First-principles data

- MnFePt4Al2 in R-3m: PET-OMat-S (machine-learned potential) formation enthalpy -0.61 eV per atom
- 4H-SiC, +1.5% biaxial strain in the (0001) plane: Vashishta (force field) strain energy 6.282 meV per atom, mean in-plane stress (negative in compression) 6.331 GPa
- cuprite (Cu2O), +2.4% biaxial strain in the (110) plane: PET-MAD-S 1.6 (machine-learned potential) (remark: without LO-TO splitting) highest Γ-point phonon frequency 660 cm^-1 [expt.: unstrained Cu2O (cuprite, Pn-3m): highest zone-centre phonon = 605 cm⁻¹ (single crystal, infrared reflectance with Kramers-Kronig transformation)]
- rutile-type RuO2, +2% biaxial strain in the (001) plane: PBE computed band gap E_g 0.00 eV [expt.: unstrained RuO2 (rutile, P42/mnm): band gap = 0 eV (metallic, no gap)]